Calculated properties

Crystal	Symmetry	Case	lab value	Functional	Result
Cs2MgSbI	Cc	-	-	HSE03	calculated energy band gap 1.8 eV
tantala(010) surface	No. 65	13.0 Å thick layer	bulk Ta2O5 (phase not stated): band gap 4.0 eV	HSE06@PBE	calculated energy band gap 2.8 eV
intermetallic NiFe2Co	No. 187	-	-	EAM (force field)	average volume per atom 11 Å3/atom
carbon	No. 69	two-dimensional (2D) nanosheet, 1 layer thick	C (graphene monolayer, P63/mmc): work function 4.65 eV (monolayer, ultraviolet photoemission spectroscopy)	DFT (PBE)	work function φ 4.2 eV